Formula	Symmetry	Case	Functional	Volume per atom [Å^3/atom]	lab value
carbon ditelluride	R-3c	-	rVV10	33	-
Hf2CoIn	P4/mmm	spins alternating (100) planes	PBEsol	18	-
SbSe2	C2	-	r2SCAN+D3(BJ)	27	-
Pb2Ge3O8	C2/m	-	PBEsol	13	-
Nb3MoN4	P-6m2	+1.5% biaxial strain in the (0001) plane	r2SCAN	11	-
NaScS2	R-3m	+1.5% axial strain in the [11-20] direction	optPBE-vdW	21	-
C6H12	P2_1/c	external pressure of 1 GPa	rVV10	7	C6H12 (P21/c) at ambient pressure: volume 8.02 Å³/atom (110 K, diffraction)
ordered Ta0.75Nb0.25	Cmcm	-	PBEsol	18	-
Ti3MoSi4C8	R3m	external pressure of 3 GPa	r2SCAN	12	-
niobium monosulfide	P-6m2	-	HSE06	15	volume 15.55 Å³/atom (diffraction)
Hf2Nb2WC5	R3m	R3m-ordered, unlike-pair fraction 20%	PBEsol	11	-
NiCu6	R-3	-	WC	11	-
CoPtNi3Al5	I4mm	-	PBEsol	12	-
ordered Hf1.5Zr3Ti1.5FeSe2	P31m	-	r2SCAN+rVV10	18	-
CeNi2P2	I4/mmm	biaxially strained by +1.6% in the (100) plane	r2SCAN	15	-
CoAuCu4Sn6	P-3m1	external pressure of 5 GPa	r2SCAN	18	-